Simulation summary

According to strained cells' stresses (r2SCAN), Be$_4$ZnS$_5$ [Cm] (temperature: 300, bands: hse06, carriers: holes, doping: 19) has a longitudinal (P-wave) modulus fed into AMSET of 173 GPa.

At the r2SCAN meta-GGA level, AlMgSi [Cmcm] shows a ΔH$_f$ of 0.05 eV per atom.

At the HSE06 hybrid DFT level, Zn3AsBr3 [Pm] shows a theoretical VBM–CBM gap of 2.16 eV.

At the Boltzmann equation in PET-MAD, on a structure that the potential relaxed and DFT didn't level, AgNaRbSb [P2$_1$/m] (temperature: 300) shows an off-diagonal share of the lattice thermal conductivity at 300 K in an MLIP-based BTE calculation of 16 %, a 4-phonon scattering normalised by total scattering for heat-transporting modes at 300 K (phonon Boltzmann equation, MLFF) of 15 % and a Λ at κ$_{cum}$/κ$_L$ = 0.5 (MLP-based phonon BTE, 300 K) of 9.8 nm.

At the r2SCAN+rVV10 level, LaSbF$_6$ [Amm2] shows a total magnetic moment per atom of 0.00 μB/atom.

According to r2SCAN meta-GGA, ThCo3B [R-3m] has an average volume per atom of 13.1 Å³ per atom.

According to the Bethe-Salpeter equation (on r2SCAN's bands), zircon (ZrSiO$_4$) has a BSE binding energy of the lowest singlet exciton of 1.068 eV, a splitting between the lowest singlet and the lowest bright exciton of 0.000 meV and an E(S$_1$) − E(T$_1$) of 119.6 meV.

At the r2SCAN meta-GGA level, ferroelectric lithium metatantalate(02$\bar{2}$1) surface shows a surface energy σ of 1.39 J/m².

At the r2SCAN+rVV10 level, Hg$_3$Lu [P6$_3$/mmc] shows a total magnetic moment per atom of 0.00 μB/atom.

At the r2SCAN meta-GGA level, antiperovskite TlCa$_3$N shows an average volume per atom of 23.8 Å³ per atom.

At the HSE06 hybrid DFT level, SnHgLi$_2$Se$_4$ [I$\bar{4}$] shows a theoretical VBM–CBM gap of 2.16 eV. Measurements on SnHgLi2Se4 (Pmn21) find a band gap of 1.93 eV (single crystal).

At the r2SCAN meta-GGA level, tellurium(IV) oxide [Pbcn] shows a ΔH$_f$ of -1.04 eV per atom. Experiment gives TeO2 (P41212) a formation enthalpy of -77.1 kcal/mol, or -1.11 eV/atom (298 K).

According to r2SCAN+rVV10, caesium germanium iodide [Cmc2$_1$] has an average volume per atom of 42.0 Å³ per atom. Experimentally, CsGeI3 (R3m) has a volume of 42.79 Å³/atom (293 K, diffraction).

At the the Bethe-Salpeter equation (on r2SCAN's bands) level, mercurous sulphate [C2] shows a BSE binding energy of the lowest singlet exciton of 0.407 eV and a splitting between the lowest singlet and the lowest bright exciton of 0.000 meV.

At the DFT (PBEsol) level, Hg2B5O9Cl·H2O [P1] shows a total magnetic moment per atom of 0.00 μB/atom.

At the r2SCAN+rVV10 level, HgAu2SiTe4 [I-42m] shows a density of 7.74 g/cm³, an E$_{coh}$ of 2.93 eV per atom and a total density of states (TDOS) at E$_F$ of 0.02 per eV per atom.